First-principles data

TlYS₂ [R3̄m] by r2SCAN+rVV10 => bulk modulus 53 GPa
Er₂SiO₅ [P2₁/c] by r²SCAN => bulk modulus 148 GPa
Li₂SrBr₄ [Pnma] by r2SCAN+rVV10 => bulk modulus 27 GPa
Co7Al3 [P4/mmm] by r²SCAN => bulk modulus 191 GPa
alpha-CaAlF5 [C2/c] by r2SCAN+rVV10 => bulk modulus 86 GPa
Pd20Te7 [R-3] by r²SCAN => bulk modulus 124 GPa
B-site ordered inverse spinel NiFe₂O₄ [P4₁22] by r2SCAN+U => bulk modulus 198 GPa [experiment: NiFe2O4 (Fd-3m): bulk modulus = 198.2 GPa (single crystal, from measured single-crystal elastic constants)]
CaSb₂ [C2/m] by r2SCAN+rVV10 => bulk modulus 41 GPa [experiment: CaSb2 (P21/m): bulk modulus = 34.7 GPa (powder, synchrotron X-ray diffraction in a diamond anvil cell)]
Sc4CoNi2 [R-3m] by r²SCAN => bulk modulus 89 GPa
GaSiS₃ [P3̄1m] by r2SCAN+rVV10 => bulk modulus 41 GPa
Hf₂AsTe₂ [R3̄m] by GGA-PBEsol => bulk modulus 41 GPa
Mg₂CdSeS₂ [Cmc2₁] by r²SCAN => bulk modulus 56 GPa
EuMoO4 [I41/a] by r²SCAN => bulk modulus 81 GPa
K₂Si₄O₉ wadeite by r2SCAN+rVV10 => bulk modulus 105 GPa
Ac₃Zn₈ [Immm] by r²SCAN => bulk modulus 58 GPa
CaFe₃Si₄O₁₂ [P2₁] by r2SCAN+U => bulk modulus 108 GPa
NbMo₃ [Fm3̄m] by r2SCAN+rVV10 => bulk modulus 254 GPa
Zr₃Ir [I4̄2m] by r²SCAN => bulk modulus 127 GPa
CuScSe₂ [R3m] by r²SCAN => bulk modulus 75 GPa
Zr₃WN₆ [Iba2] by r2SCAN+rVV10 => bulk modulus 169 GPa
Ca₂B₂O₅ [P2₁/c] by r²SCAN => bulk modulus 92 GPa
Sr₂SiO₄ [Imma] by r²SCAN => bulk modulus 114 GPa
CaBi [P63/mmc] by r2SCAN+rVV10 => bulk modulus 38 GPa
Nb3Te4S2 [C2/m] by r2SCAN+rVV10 => bulk modulus 36 GPa